compound	space group	method	result	experimental value
Mg3NbIr4	Cmmm	DFT (r2SCAN)	mean density of states in a window of roughly ±0.4 eV centred on E$_{F}$ 0.270 states/eV per atom; relative energy E$_{rel}$ (reference: P4/mmm ordering) 13.37 meV/atom	-
Ba2PrRuO6	I4/mmm	mBEEF	mean density of states in a window of roughly ±0.4 eV centred on E$_{F}$ 0.566 states/eV per atom; DOS spin polarization near E$_{F}$ -3.66 %; largest atomic spin magnetic moment 1.605 Bohr magnetons	Ba2PrRuO6 (P21/c): ordered moment = 2.2 μB (for Pr, give or take 0.1, at 7 K, by neutron diffraction)